Calculated properties

When Y2Sc3Al2InN8 (space group Pmm2) (+5.4% shear strain between [100] and [010]) is calculated with MACE-MPA-0 (machine-learned potential), the energy relative to the unstrained cell is 14.46 meV/atom and the shear stress is 7.255 GPa.
We ran PBE on LuPb2 intermetallic (space group I4/mmm, no. 139) and found that its density is 11.30 g/cm³, its mean distance to the nearest neighbour is 3.315 Å, its lattice constant a is 3.910 Å, its lattice constant c is 11.32 Å and its mean distance from the Pb site to its 10 nearest neighbours is 3.441 Å. Experiment gives it a = 3.706, c = 13.12 Å (diffraction).
We ran r²SCAN on a two-dimensional (2D) nanosheet of BAs and found that its calculated smallest direct gap is 0.979 eV.
When NbMn (space group Cmmm) is calculated with WC, the density of states at the Fermi level is 1.174 states/eV per atom, the mean Fermi velocity is 3.768 10⁵ m/s, the spin polarisation near the Fermi level is 41.97 % and the largest spin moment on one atom is 0.943 μB.
When tungsten molybdenum selenide (W3MoSe8) (space group P-6m2, no. 187) is calculated with rev-vdW-DF2, the calculated smallest direct gap is 1.247 eV.
When Si3Ge (space group P-4m2, no. 115) is calculated with GFN1-xTB (tight binding), the elastic constant C44 is 51.81 GPa, the Poisson's ratio (Hill average) is 0.276, the Vickers hardness (empirical estimate) is 6.432 GPa, the longitudinal speed of sound in a polycrystal is 6.906 km/s, the transverse speed of sound in a polycrystal is 3.841 km/s and the elastic Debye temperature is 450.7 K.
We ran PBEsol on In4Ga3N6As (space group R3m, no. 160) and found that its volume is 15.1 Å³/atom.
We ran PET-OMat-S (machine-learned potential) on AlB3N3P (space group Cm) (-0.5% uniaxial strain along [001]) and found that its energy relative to the unstrained cell is 0.206 meV/atom and its uniaxial stress, positive in tension is -1.574 GPa.
We ran r²SCAN on RuCu3 intermetallic (space group Fm-3m, no. 225) and found that its magnetic moment is 0.42 μB/atom.
When CoPd3Si4 (space group P4mm) is calculated with PBEsol, the calculated band gap is 0.00 eV.
We ran r²SCAN on Ga2AlN2P (space group P3m1, no. 156) (-1.5% biaxial strain in the (0001) plane) and found that its volume is 13.4 Å³/atom.
When Hf2SSe3 (space group P3m1, no. 156) is calculated with PET-OMAD-S (machine-learned potential) (remark: doubtful: it includes the strain energy of another functional's geometry), the formation energy is -1.39 eV/atom.